Compound; Space group; System; experiment; Functional; Remark; Result
I2 O2 Sr2 Zn1; I4/mmm, No. 139; sheet, 1-layer slab; -; HISS+SOC; -; E_vac − E_CBM 2.8 eV
Bi3 S4 Sb3 Te5; P1, No. 1; -; -; SCAN; doubtful: it includes the strain energy of another functional's geometry; E_form -0.2 eV/atom
In5 Pt1 Zr1; P4/mmm, No. 123; -; -; vdW-DF-cx; -; average DOS within approximately ±0.4 eV of the Fermi level 0.478 states/eV per atom
F4 O2 Rb2 Te1; I4/m, No. 87; Va_F×, simulation box of 36 atoms; -; r2SCAN; -; "average outward displacement of the defect's nearest neighbors -0.181 Å; largest host-atom relaxation distance 0.183 Å"
Ag1 Br4 H2 Rb1; I222, No. 23; -; -; HSE06; -; cell volume per atom 30 Å³ per atom
Au1 Ca1 In1 Mg1(010) surface; Cmc2₁, No. 36; thickness t = 5.2 Å; -; PET-OMAD-S (machine-learned potential); -; surface energy σ 0.7 J m⁻²
Pt1 Ta3; Pm-3n, No. 223; -; -; r2SCAN; -; "calculated density 17.74 g/cm^3; average nearest-neighbor distance ⟨d_NN⟩ 2.661 Å; length of lattice vector a 5.169 Å; mean interatomic distance between tantalum and its 14 nearest neighbouring atoms 3.004 Å"
F1 P1 Ra1 Zn1(100) surface; P4/nmm, No. 129; thickness t = 8.3 Å; -; r2SCAN+D4; -; E_vac − E_CBM 2.3 eV
Ca2 Mg1 Se3(100) surface; Immm, No. 71; thickness t = 8.1 Å; -; PBEsol; -; surface energy σ 0.8 J m⁻²
Mo2 Nb1 Re1 S8; Pmm2, No. 25; -; -; GFN1-xTB (tight binding); doubtful: it relaxed to a cell whose proportions differ from the given one's by over 8%; average DOS within approximately ±0.4 eV of the Fermi level 0.534 states/eV per atom
In3 Rh2 Ti3; P-62m, No. 189; Rh_Ti×, simulation box of 24 atoms; -; HSE12s; -; average DOS within approximately ±0.4 eV of the Fermi level 0.476 states/eV per atom
S1 Sn1(100) surface; I4/m, No. 87; thickness t = 5.5 Å; S1 Sn1 (orthorhombic (GeS-type, Pnma)): electron affinity 3.78 eV ((100) face, photoemission plus optical absorption); WC; -; E_vac − E_CBM 3.8 eV
Al1 Ga3 P2 Sb2; Amm2, No. 38; Va_Al×, 32 atoms per supercell, pure elements as reference; -; PET-OMAD-S (machine-learned potential); -; energy of formation 2.4 eV
Bi1 Br1 Se1; P3m1, No. 156; sheet, 2 ML; Bi1 Br1 Se1 (Pnma): smallest direct gap 1.54 eV (film, room-temperature photoluminescence peak); rVV10; -; computed smallest direct gap 1.311 eV
HfRuRhIn; F-43m; neutral Rh-on-Hf antisite, 32-atom cell; -; r2SCAN; -; "average outward displacement of the defect's nearest neighbors -0.025 Å; largest host-atom relaxation distance 0.059 Å"
ordered In₀.₇₅Al₀.₂₅P; I-42m, No. 121; Zn_In (site 1 of 2), 1 of 12 replaced; -; r2SCAN; -; substitution energy 0.9 eV
NbW3S7Te; P3m1; neutral S vacancy (site 1 of 7), 36-atom cell; -; r2SCAN+D3(BJ); -; average DOS within approximately ±0.4 eV of the Fermi level 0.231 states/eV per atom
Hg1 Mg1 Te3 Zn1(010) surface; Cm, No. 8; thickness t = 8.9 Å; -; r2SCAN+D4; -; surface energy σ 0.3 J m⁻²
Sr3BeN2O; P4/mmm; -; -; PBEsol; -; conduction-band effective mass 0.29 m_0
Zr3Pd5; P4/mmm; -; -; LDA; -; average DOS within approximately ±0.4 eV of the Fermi level 0.620 states/eV per atom
LaZrSbO6; P312; (11-20) surface, 5.4 Å film; -; MACE-MPA-0 (machine-learned potential); -; surface energy σ 0.9 J m⁻²
Cu5 Ni6 Ta1; P2/m, No. 10; -; -; r2SCAN; -; computed VBM–CBM gap 0.0 eV
Ta3Cu2Al3; P3m1; (11-20) surface, 6.5 Å film; -; r2SCAN; -; electron work function 4.4 eV
In3 Sn1; P4/mmm, No. 123; Ge_Sn, 1 of 8 replaced; -; PBEsol; -; average DOS within approximately ±0.4 eV of the Fermi level 0.477 states/eV per atom